DFT results

LDA gives the (100) surface of Hf4PtCd in C2/m (5.6 Å film) an electron work function of 4.11 eV.

r2SCAN+rVV10 gives a (001) surface slab of CrO<sub>2</sub> (approx. thickness 7 Å, Se instead of the outermost O) an electron work function of 5.13 eV.

r2SCAN predicts that the (100) surface of MgIn3 in I4/mmm (6.9 Å film) has an electron work function of 4.11 eV.

revPBE predicts that a Ge-IV(110) slab (H-capped slab of thickness 9.8 Å) has an electron work function of 4.26 eV.

r2SCAN+rVV10 predicts that a half-Heusler YPtSb(110) slab (thickness t = 11.5 Å) has an electron work function of 3.66 eV.

PBE predicts that a face-centered cubic Au(111) slab (thickness t = 9.5 Å) has an electron work function of 5.15 eV. Experimentally, the (111) surface of Au (Fm-3m) has a work function of 5.31 eV (fcc, (111) face).

PBE+D3(BJ) gives a freestanding sheet of NbWS<sub>4</sub> in Cm (1 layer thick) an electron work function of 5.84 eV.

LDA predicts that a LiFeAs(100) slab in P4/nmm (thickness t = 7.5 Å) (remark: doubtful) has an electron work function of 4.41 eV.

PBE predicts that a MoP(11-20) slab in P-6m2 (thickness t = 9.6 Å) has an electron work function of 4.43 eV.

PBE predicts that a (100) surface slab of ordered W<sub>0.5</sub>Mo<sub>0.5</sub>Si<sub>2</sub> (thickness ≈ 9 Å, indexed as {110} in the underlying tetragonal cell, Nb substituted for the outermost Mo) has an electron work function of 4.02 eV.

PBE gives an ordered W<sub>0.25</sub>Mo<sub>0.75</sub>(010) slab in Immm (thickness t = 8.9 Å) an electron work function of 4.27 eV.

PBE predicts that a Hf<sub>2</sub>TiN<sub>3</sub>(110) slab in I4/mmm (thickness t = 8.9 Å) has an electron work function of 2.25 eV.

PBEsol predicts that an YSc(11-20) slab in P-6m2 (thickness t = 5.2 Å) has an electron work function of 3.01 eV.

LDA predicts that a NiB(001) slab in Cmcm (thickness t = 4.5 Å) has an electron work function of 5.52 eV.

PW91 gives a pyrite-type PdSe<sub>2</sub>(100) slab (thickness t = 6.3 Å) an electron work function of 5.02 eV. When PdSe2 (puckered pentagonal layered, Pbca) is measured, the work function is 4.88 eV (film, 20 layers, Kelvin probe force microscopy).

PBE gives a θ-TaN(11-20) slab in P-6m2 (thickness t = 5.9 Å) an electron work function of 4.02 eV. When TaN (phase not stated) is measured, the work function is 4.3 eV (film, approximate, gate metal).

r2SCAN predicts that an orthorhombic CrB(001) slab (thickness t = 8.7 Å) (remark: doubtful) has an electron work function of 4.91 eV. Measurements on CrB (Cmcm) find a work function of 3 eV (thermionic emission).

PBEsol gives a rhombohedral Bi(0001) slab in R-3m (thickness t = 15.5 Å) an electron work function of 4.12 eV. Experiment gives Bi (R-3m) a work function of 4.22 eV (relatively uncertain value, photoemission).

PBEsol gives a LiCdPtSn(110) slab in F-43m (thickness t = 9.2 Å) an electron work function of 4.15 eV.

PBE predicts that an AgCuAl<sub>2</sub>(11-20) slab in R3m (thickness t = 7.2 Å) has an electron work function of 4.27 eV.

PBE gives a Pd<sub>2</sub>Zn(010) slab in Pnma (thickness t = 4.2 Å) an electron work function of 4.72 eV.

optB86b-vdW gives a (110) surface slab of TaC (ca. 8 Å thick) an electron work function of 4.26 eV.

PBE predicts that the (001) surface of Pt in Fm-3m (6.0 Å film) has an electron work function of 5.65 eV. Measurements on Pt (fcc, Fm-3m) find a work function of 5.65 eV (298 K).

PBE gives a L12 Fe<sub>3</sub>Pd(111) slab in Pm-3m (thickness t = 4.3 Å) an electron work function of 4.66 eV.